DFT results

When the barium indium oxide Ba₃In₂O₆ in I4/mmm is calculated with rSCAN (remark: doubtful: it includes the strain energy of another functional's geometry), the formation energy is -2.45 eV/atom.

We ran PBEsol on Ba₂TlIO₆ in R3̄ and found that its formation energy is -1.65 eV/atom.

When ZnCu4S4Te in I-4 is calculated with PBEsol, the volume is 18.6 Å³/atom.

We ran r2SCAN+SOC on Sn3CdSSe3 in R3m (on the lattice of Pb3CdSSe3) (remark: doubtful: a control may not isolate what it is meant to, or may not be quite as described) and found that its computed smallest direct gap is 0.583 eV.

We ran mBEEF on the rubidium palladium cadmium chloride Rb₂PdCd₂Cl₈ in C2/m and found that its volume is 28.5 Å³/atom.

We ran PBEsol on the calcium copper nickel germanide Ca₂CuNiGe₂ in P4̄m2 and found that its density of states within about 0.2 eV of the Fermi level is 0.576 states/eV per atom, its shear modulus (Hill average) is 37.41 GPa, its Young's modulus (Hill average) is 94.30 GPa, its elastic constant C11 is 134.6 GPa, its elastic constant C12 is 25.47 GPa and its elastic constant C13 is 44.80 GPa.

We ran r2SCAN+rVV10 on HfSiGe₂O₈ in Pmmm and found that its formation energy is -2.48 eV/atom.

When intermetallic TiNiCuIn in F4̄3m is calculated with SCAN+rVV10, the formation energy is -0.33 eV/atom.

We ran sX-LDA on the zinc aluminum indium oxide Zn₂Al₃InO₈ in R3̄m and found that its computed smallest direct gap is 4.610 eV.

We ran r2SCAN on Cs₃HF₂ in P3̄m1 and found that its volume is 28.6 Å³/atom.

When Cs2Hg3Pb2S8 in P-1 is calculated with r2SCAN, the hole mass (harmonic mean over directions) is 1.193 m_e.

We ran optB88-vdW on the cobalt ruthenium silicide Co₂RuSi₂ in I4/mmm (+2% biaxial strain in the (001) plane, other dimensions held) and found that its net magnetic moment is 0.12 μB/atom.

We ran PBEsol on Ir2CuZn in P4mm and found that its bulk modulus is 220 GPa.

When intermetallic TaNiCo₄ in F4̄3m is calculated with r2SCAN (remark: doubtful), the shear modulus (Hill average) is 80.82 GPa, the Young's modulus (Hill average) is 215.3 GPa, the elastic constant C11 is 308.6 GPa, the elastic constant C12 is 165.8 GPa, the elastic constant C44 is 87.78 GPa and the Poisson's ratio (Hill average) is 0.332.

When LiBiS2 in R-3m is calculated with r2SCAN+D4 (remark: without LO-TO splitting), the highest zone-center phonon frequency is 588 cm-1.

When the calcium sulfide CaS₃ in P4̄2₁m is calculated with BEEF-vdW, the formation energy is -1.02 eV/atom.

We ran rev-vdW-DF2 on Cu₃Y₃SeS₅ in P31m (remark: doubtful) and found that its mean electron effective mass is 0.16 m_e.

When CdZn₃SeTe₃ in Amm2 is calculated with Stillinger-Weber (force field), the bulk modulus is 55 GPa.

When Sr₂PAt in R3̄m is calculated with PBEsol, the static dielectric constant is 12.0.

When the cesium potassium aluminum chloride Cs₂KAlCl₆ in Fm3̄m is calculated with RS-DDH, the computed band gap is 7.88 eV.

We ran HSEsol on intermetallic HfNb₄ in C2/m and found that its density of states within about 0.2 eV of the Fermi level is 1.020 states/eV per atom.

When GeSe2 in R-3m (on the lattice of HfSe2) is calculated with rVV10, the density of states within about 0.2 eV of the Fermi level is 0.689 states/eV per atom and the mean Fermi velocity is 2.899 10⁵ m/s.

We ran r2SCAN+SOC on PtTe2 in P-3m1 (+0.75% shear strain between [1-100] and [11-20]) and found that its computed band gap is 0.00 eV. In experiments on PtTe2 (1T monolayer, P-3m1), the band gap is 0.51 eV (monolayer, film, scanning tunneling spectroscopy).

When intermetallic VAu in P4/nmm (at 16 GPa) is calculated with r2SCAN (remark: without LO-TO splitting), the highest zone-center phonon frequency is 320 cm-1.

When the titanium tantalum nitride TiTaN₂ in P3̄m1 (on the lattice of HfTaN2) is calculated with PBEsol, the density of states within about 0.2 eV of the Fermi level is 0.592 states/eV per atom and the mean Fermi velocity is 3.320 10⁵ m/s.

When intermetallic VCu₂ in Immm is calculated with PBEsol, the density of states within about 0.2 eV of the Fermi level is 0.679 states/eV per atom, the mean Fermi velocity is 2.599 10⁵ m/s, the shear modulus (Hill average) is 53.00 GPa, the Young's modulus (Hill average) is 145.2 GPa, the Poisson's ratio (Hill average) is 0.370 and the longitudinal speed of sound in a polycrystal is 5.552 km/s.

We ran PBEsol on YCd₂PO₆ in R3̄ and found that its static dielectric constant is 32.3.

When intermetallic ScIrRhGa in F4̄3m (on the lattice of ScIrCoGa) is calculated with HSE06, the computed band gap is 0.00 eV.

When the strontium tantalum oxide SrTa₂O₆ in C2/m is calculated with PET-OMat-S (machine-learned potential), the volume is 15.2 Å³/atom. Measurements on SrTa2O6 (Pnma) find a volume of 13.12 Å³/atom (diffraction).

When Ag2AlBSe4 in I-4 is calculated with PBEsol, the lattice constant a is 5.759 Å, the lattice constant c is 10.27 Å, the density is 5.553 g/cm³, the mean distance to the nearest neighbour is 2.247 Å and the mean distance from Se to its nearest neighbour is 2.070 Å.

We ran LDA on Cs₂TeI₄ in I4/mmm and found that its formation energy is -1.25 eV/atom.

When TaWGe₂Si₂ in Cmmm is calculated with PBEsol, the longitudinal speed of sound in a polycrystal is 6.167 km/s, the transverse speed of sound in a polycrystal is 3.865 km/s and the elastic Debye temperature is 518.4 K.